Simulation summary

Q: What does PBE give for the Pd-Ru compound Pd₃Ru in Pm3̄m?
A: The longitudinal acoustic velocity (polycrystalline average) is 5.173 km s⁻¹, the polycrystalline transverse sound velocity is 2.686 km s⁻¹ and the Debye temperature from elastic constants is 363.9 K.

Q: What does LDA give for the calcium zinc oxide Ca₂Zn₃O₅ in R3m?
A: The harmonic average of the effective mass of holes over crystal directions is 0.957 m₀.

Q: What does PBE+D3(BJ) give for MgB₂H₈ in P3̄m1 (remark: doubtful)?
A: The volume is 9.2 Å^3/atom.

Q: What does PBEsol give for SnGe3 in P3m1?
A: The mean density of states in a window of roughly ±0.2 eV centred on EF is 0.096 states/eV per atom.

Q: What does Tersoff (force field) give for GeSi₁₃ in Cm?
A: The Debye temperature from elastic constants is 549.2 K.

Q: What does r2SCAN give for Au₂PbPSb in Amm2 (under uniaxial strain of +3.6% in the [010] direction)?
A: The computed bandgap energy is 0.00 eV.

Task: estimate the PBE result for a two-dimensional structure of gallium(II) sulfide (biaxially strained in plane by +2.4%).
Answer: CBM depth below vacuum 4.40 eV

Q: What does HSE03 give for AlNbO4 in Pnc2 (-1.5% biaxial strain in the (100) plane)?
A: The computed smallest valence-to-conduction band gap at the same k-point is 4.624 eV.

Q: What does PBE+D3(BJ) give for In₆TeSSe₄ in Cm (under biaxial strain of -1.2% in the (001) plane)?
A: The volume is 26.4 Å^3/atom.

Q: What does PBEsol give for ordered Sn₀.₅Ge₀.₂₅Si₀.₂₅ in P4̄m2 (under biaxial strain of +1% in the (001) plane)?
A: The wavenumber of the lowest-lying optical phonon at the Brillouin zone centre (negative if imaginary) is 56.04 cm^-1.

Task: estimate the PET-OMAD-S+D3(BJ) (machine-learned potential) result for Al₃P₂As in P3m1 (under uniaxial strain of +1% in the [0001] direction).
Answer: volume 20.8 Å^3/atom

Task: estimate the SevenNet-l3i5 (machine-learned potential) result for silicon (remark: without LO-TO splitting).
Answer: highest optical phonon frequency at Γ 428 cm^-1
Experimentally, it has a highest zone-centre phonon of 520 cm⁻¹ (diamond cubic, single crystal, micro-Raman).

Task: estimate the MACE-MPA-0 (machine-learned potential) result for the barium hafnium niobium oxide Ba₂HfNbO₆ in P4/mmm.
Answer: elastic tensor component C44 67.99 GPa

Task: estimate the PBE result for ordered Ge₀.₃₁₂₅Si₀.₆₈₇₅ in Pm (under biaxial strain of +2% in the (010) plane).
Answer: volume 22.0 Å^3/atom

Q: What does PET-OMat-S (machine-learned potential) give for the lead mercury sulfide Pb₂Hg₃S₅ in I4̄m2 (under biaxial strain of -2% in the (001) plane)?
A: The volume is 30.1 Å^3/atom.

Task: estimate the LAK result for Ba₃Sc₂O₅F₂ in I4/mmm.
Answer: formation energy per atom -3.72 eV/atom

Q: What does vdW-DF give for Ge₂Ga₂Te₅ in Cm?
A: The mean density of states in a window of roughly ±0.2 eV centred on EF is 0.354 states/eV per atom.

Q: What does PET-OMAD-S (machine-learned potential) give for ordered InP₀.₅As₀.₅ in P4̄m2 (pressure: 1 GPa) (remark: without LO-TO splitting)?
A: The highest optical phonon frequency at Γ is 304 cm^-1.

Q: What does PET-MAD-S 1.6 (machine-learned potential) give for TaNbCN in P3m1?
A: The volume is 13.6 Å^3/atom.

Q: What does WC give for silver indium oxide in R3̄m (pressure: 20 GPa) (remark: doubtful)?
A: The mean density of states in a window of roughly ±0.2 eV centred on EF is 0.093 states/eV per atom.

Task: estimate the PET-OMat-S (machine-learned potential) result for HfZrNb2N4 in Pmm2 (+2% biaxial strain in the (001) plane).
Answer: volume 11.7 Å^3/atom

Q: What does PBEsol give for the lithium yttrium indium oxide Li₂YInO₄ in I4̄m2?
A: The harmonic average of the effective mass of holes over crystal directions is 0.850 m₀.

Task: estimate the LDA result for As2S3 in P-1.
Answer: harmonic average of the effective mass of holes over crystal directions 1.153 m₀

Task: estimate the PBEsol result for a two-dimensional structure of tantalum diselenide (uniaxial strain of +1.5% parallel to the shortest primitive vector).
Answer: average nearest-neighbour interatomic distance 2.579 Å, out-of-plane distance between the outermost atoms 3.326 Å, distance from selenium to the closest atom in its first coordination shell 2.579 Å, longest Se bond length in the first coordination shell 2.593 Å and lateral strain ε_lat (in-plane) -0.532 %

Task: estimate the PBEsol result for the Mg-Ti-Ni-Bi compound MgTiNi₂Bi₂ in R3m (+2% (0001) biaxial strain, out-of-plane dimension fixed).
Answer: E(ε) − E(0) 9.804 meV per atom and avg. in-plane stress (+ = tension) 4.159 GPa

Task: estimate the GFN1-xTB (tight binding) result for W4S3Se5 in P3m1 (+1.5% uniaxial strain along [0001]).
Answer: electron effective mass m* 0.77 m₀

Task: estimate the PBE+D3(BJ) result for α-stannous oxide in P4/nmm (under biaxial strain of +0.8% in the (100) plane).
Answer: cell parameter along the c axis 4.786 Å, mass density 6.346 g/cm^3, average nearest-neighbour interatomic distance 2.239 Å, distance from oxygen to the closest atom in its first coordination shell 2.239 Å, longest O bond length in the first coordination shell 2.250 Å and strain component in the direction normal to (100) -0.810 %
As measured, unstrained SnO (tetragonal, P4/nmm) has a = 3.8, c = 4.84 Å. As measured, unstrained SnO (tetragonal, PbO (red) type, P4/nmm) has a density of 6.4 g/cm³ (X-ray).

Q: What does LDA give for 2H-molybdenum ditelluride (under biaxial strain of -2% in the (0001) plane)?
A: The E(ε) − E(0) is 10.67 meV per atom and the avg. in-plane stress (+ = tension) is -3.563 GPa.

Task: estimate the PBE result for InGa2Al2Sb5 in Cm (+0.8% biaxial strain in the (010) plane).
Answer: E(ε) − E(0) 1.128 meV per atom and avg. in-plane stress (+ = tension) 0.752 GPa

Q: What does PBEsol give for the yttrium scandium indium nitride YScInN₃ in P3m1?
A: The shear modulus (VRH average) is 106.0 GPa, the modulus of elasticity (Hill average) is 267.0 GPa, the elastic tensor component C11 is 355.2 GPa, the elastic tensor component C12 is 112.6 GPa and the elastic tensor component C13 is 97.67 GPa.

Task: estimate the PBEsol result for YSc2N3 in Immm (+1% uniaxial strain along [100], other dimensions held) (remark: without LO-TO splitting).
Answer: highest optical phonon frequency at Γ 539 cm^-1

Task: estimate the PET-OMat-S (machine-learned potential) result for the Sc-Mn-Co compound ScMnCo in Imma (remark: not the ground state).
Answer: volume 13.8 Å^3/atom